DFT results

[r²SCAN+rVV10] beta-PbO: V/N = 19.2 Å³/atom [experiment: volume = 19.22 Å³/atom (diffraction)]
[r2SCAN] CuPt-ordered Ga₂AsSb [R3m], Hg substituting for Ga (next to 3 As and 1 Sb), substituted fraction x = 1/14 (remark: doubtful): DOS within ~0.4 eV of EF = 0.134 states/eV per atom
[PBE] IrLaGe₃ [I4mm], (100) slab, thickness t = 8.9 Å: DOS within ~0.2 eV of EF = 0.467 states/eV per atom
[revPBE] Sn2GeSi [Cm], (010) surface, 8.2 Å film (remark: doubtful): DOS within ~0.2 eV of EF = 0.560 states/eV per atom
[PW91] hcp Pb, (0001) slab, thickness t = 17.5 Å: calculated E_gap = 0.00 eV [experiment: bulk Pb (Fm-3m): band gap = 0 eV (a metal, no gap)]
[HSE06] PbSnSTe [R3m], (11-20) surface, 8.6 Å film: electron affinity = 3.44 eV
[HSE06@PBE] Cd₂MgTe₃ [P3m1], (11-20) slab, thickness t = 7.0 Å: calculated E_gap = 2.40 eV
[PBEsol] Ge5SiN8 [I-4], neutral N vacancy (next to 3 Ge), 28-atom cell (remark: doubtful: the moment doesn't fit the electron count, so bands are partly filled on this k-mesh): cell spin magnetic moment = 0.863 μB, highest spin moment of any atom = 0.072 μB
[PBEsol] monoclinic Ga₂Se₃: V/N = 24.5 Å³/atom [experiment: volume = 24.56 Å³/atom (diffraction)]
[PBE] NiSi, (001) slab, ~8 Å thick: electron work function = 4.53 eV
[PET-OMAD-S (machine-learned potential)] VHfSi [P4/nmm], (100) slab, thickness t = 7.2 Å: surface energy per unit area = 2.62 J m-2
[SCAN] AlNbTe4 [P2/m]: DOS within ~0.2 eV of EF = 0.326 states/eV per atom